DFT results

formula & space group & system & method & remark & result & measured \\
\hline
WS$_{2}$ & - & nanosheet, -0.8% biaxial strain in its plane & DFT-r2SCAN & - & CBM depth below vacuum 3.83 eV & - \\
Ti$_{4}$CrFe$_{2}$Pt & R3m, #160 & - & SevenNet-0 (machine-learned potential) & - & E$_{f}$ -0.52 eV per atom & - \\
ScInAlN$_{3}$ & P3m1, #156 & +1.8% shear strain between [1-100] and [0001] & AM05 & - & theoretical min. direct gap 1.440 eV & - \\
BP & R$\bar{3}$m, #166 & - & rVV10 & - & average volume per atom 12.0 Å³ per atom & BP (F-43m): volume 11.77 Å³/atom (diffraction) \\
Ag$_{3}$Bi & Pm$\bar{3}$m, #221 & - & LAK & - & average volume per atom 22.7 Å³ per atom & - \\
ScAlSi$_{2}$O$_{7}$ & C2, #5 & - & DFT-PBE & - & theoretical min. direct gap 4.606 eV & - \\
Ga$_{3}$AlSbAs$_{3}$ & Cm, #8 & - & HSE06@PBE & - & theoretical min. direct gap 0.747 eV & - \\
Pb$_{3}$Se$_{2}$Te & P$\bar{3}$m1, #164 & +1.5% biaxial strain in the (0001) plane & PW91 & without LO-TO splitting & maximum zone-center phonon frequency (no LO-TO splitting) 134 cm^-1 & - \\
CsNbWO$_{6}$ & Imma, #74 & +4.5% biaxial strain in the (100) plane & DFT-PBEsol & - & energy difference ΔE with respect to the unstrained lattice 48.58 meV per atom; direction-averaged in-plane stress σ$_{ip}$ (positive for tension) 10.88 GPa & - \\
In$_{2}$Ga$_{2}$P$_{3}$As & Pmm2, #25 & - & PET-MAD-S 1.6 (machine-learned potential) & - & average volume per atom 23.5 Å³ per atom & - \\
Sc2RuFeO6 & R3 & - & DFT-PBEsol & - & E$_{f}$ -2.31 eV per atom & - \\
CeTiO$_{2}$S & P4/mmm, #123 & - & DFT-PBE & - & average volume per atom 15.1 Å³ per atom & - \\
Li$_{2}$TaNbO$_{6}$ & R3, #146 & +3% biaxial strain in the (0001) plane, other dimensions held & DFT-PBE & - & theoretical min. direct gap 4.024 eV & - \\
GeSb$_{2}$Te$_{4}$ & - & nanosheet, +1% uniaxial strain in its plane, at right angles to a shortest lattice vector, other dimensions held & DFT-PBEsol & doubtful & CBM depth below vacuum 4.27 eV & - \\
Mg2Cd2ZnHgTe6 & P1 & - & DFT (LDA) & - & electron effective mass 0.08 m0 & - \\
ordered PbS$_{0.4}$Se$_{0.6}$ & C2/m, #12 & - & DFT-PBEsol & - & theoretical electronic band gap 0.18 eV & - \\
Hf2CN & Cm & - & PET-OMAD-S (machine-learned potential) & - & E$_{f}$ -1.37 eV per atom & - \\
spinel CoFe$_{2}$O$_{4}$ & - & - & DFT-PBEsol & doubtful: the run may have ended in a false, metastable or unconverged electronic or spin state & theoretical electronic band gap 0.00 eV & - \\
ordered W$_{0.5}$Mo$_{0.5}$N & P$\bar{3}$m1, #164 & - & DFT-PBEsol & - & E$_{f}$ -0.73 eV per atom & - \\
NiAgCu$_{4}$ & R$\bar{3}$m, #166 & - & DFT-PBEsol & - & E$_{f}$ 0.52 eV per atom & - \\
Pb$_{2}$HfSnO$_{6}$ & I4/m, #87 & - & MACE-MPA-0 (machine-learned potential) & without LO-TO splitting & maximum zone-center phonon frequency (no LO-TO splitting) 722 cm^-1 & - \\
TiTa2V5C4 & P3m1 & -4.5% biaxial strain in the (0001) plane, other dimensions held & DFT-PBEsol & - & theoretical electronic band gap 0.00 eV & - \\
Zn$_{3}$CS & Pmmm, #47 & - & MACE-MPA-0 (machine-learned potential) & doubtful: it relaxed to a cell whose proportions differ from the given one's by over 8%; without LO-TO splitting & maximum zone-center phonon frequency (no LO-TO splitting) 595 cm^-1 & - \\
perovskite-type RbNbO3 & Amm2 & - & DFT-PBEsol & - & lattice parameter a 3.984 Å; lattice parameter b 5.794 Å; c-axis length 5.821 Å; density ρ 5.595 g cm⁻³; average distance from each atom to its closest neighbor 2.081 Å; distance from niobium to the closest atom in its first coordination shell 1.868 Å & a = 3.994, b = 5.822, c = 5.865 Å (orthorhombic perovskite, single crystal, 293 K, single-crystal XRD, on the paper's own axes) \\
Hf2Ti3C5 & R-3m & -1% biaxial strain in the (0001) plane & PET-MAD-S 1.6 (machine-learned potential) & - & energy difference ΔE with respect to the unstrained lattice 3.706 meV per atom; direction-averaged in-plane stress σ$_{ip}$ (positive for tension) -5.382 GPa & - \\
SrTiO$_{3}$ & Amm2, #38 & +1.6% uniaxial strain along [100] & DFT-r2SCAN & without LO-TO splitting & maximum zone-center phonon frequency (no LO-TO splitting) 541 cm^-1 & unstrained SrTiO3 (cubic perovskite, Pm-3m): highest zone-centre phonon 546 cm⁻¹ (earlier experimental reports) \\
Cs$_{2}$InAlH$_{6}$ & Fm$\bar{3}$m, #225 & - & revPBE & - & theoretical electronic band gap 0.82 eV & - \\
ZrPt$_{2}$NiSi$_{4}$ & Pm, #6 & - & PET-OMat-S (machine-learned potential) & - & E$_{f}$ -0.50 eV per atom & - \\
B1 CaS & - & +0.75% biaxial strain in the (001) plane & PBE+D3 & - & average volume per atom 23.2 Å³ per atom & unstrained CaS (Fm-3m): volume 23.03 Å³/atom (diffraction) \\
hcp Cd & P6$_{3}$/mmc, #194 & +2.25% uniaxial strain along [11-20], other dimensions held & PET-MAD-S 1.6 (machine-learned potential) & - & frequency of the lowest Γ-point optical mode (negative values denote imaginary frequencies) 29.41 cm^-1 & - \\
KFe$_{2}$As$_{2}$ & I4/mmm, #139 & - & SCAN & doubtful: it relaxed to a cell whose proportions differ from the given one's by over 8% & net magnetic moment μ 0.63 Bohr magnetons per atom & - \\
Ba$_{3}$MnNiO$_{6}$ & C2/c, #15 & - & PBE+U & - & average volume per atom 15.3 Å³ per atom & - \\